In5PAs4 in R3m, (11-20) surface, 6.4 Å film; WC; electron affinity χ: 4.4 eV
CdTe, (110) surface, 7.0 Å thick film; revPBE; electron affinity χ: 3.6 eV [expt.: CdTe (F-43m): electron affinity = 4.2 eV]
K4ZnPAs in R3m, (11-20) surface, 8.5 Å thick film; PW91; electron affinity χ: 2.0 eV
GaAl3PAs3 in R3m, (11-20) surface, 8.0 Å film; DFT (PBE); electron affinity χ: 4.2 eV
B2NP in P3m1, (11-20) surface, 8.7 Å thick film; WC; electron affinity χ: 3.9 eV
wurtzite MgSe in P63mc, (11-20) surface, 4.2 Å thick film; PBEsol+D3; electron affinity χ: 3.3 eV
MgHgSeTe in P3m1, (11-20) surface, 8.9 Å thick film; DFT (PBE); electron affinity χ: 4.3 eV
Si2GeSn in P3m1, (11-20) surface, H-terminated 4.1 Å slab; DFT-LDA; electron affinity χ: 2.9 eV
β-Ga2O3, (100) surface, 6.0 Å thick film; DFT (PBE); electron affinity χ: 4.8 eV [expt.: electron affinity = 4 eV (single crystal, (100) face, photoemission spectroscopy)]
MgCd2S3 in Pmn21, (100) surface, 8.2 Å film; DFT (r2SCAN); electron affinity χ: 3.8 eV
LaTaO4 in I-4m2, (100) surface, 4.0 Å thick film; DFT (PBE); electron affinity χ: 2.5 eV
R8 Si in R-3, (10-10) surface, 3.4 Å film, hydrogen-capped; PW91; electron affinity χ: 2.8 eV
BiSbI6, 2D sheet; WC; electron affinity χ: 4.1 eV
Ga3AlAs4 in Cm, (010) surface, 8.1 Å thick film; PBE+D3(BJ); electron affinity χ: 3.9 eV
Ge2SSe, sheet; revPBE; electron affinity χ: 3.1 eV
HfSnS4 in Pc, (010) surface, 18.9 Å thick film; DFT (PBEsol); electron affinity χ: 5.5 eV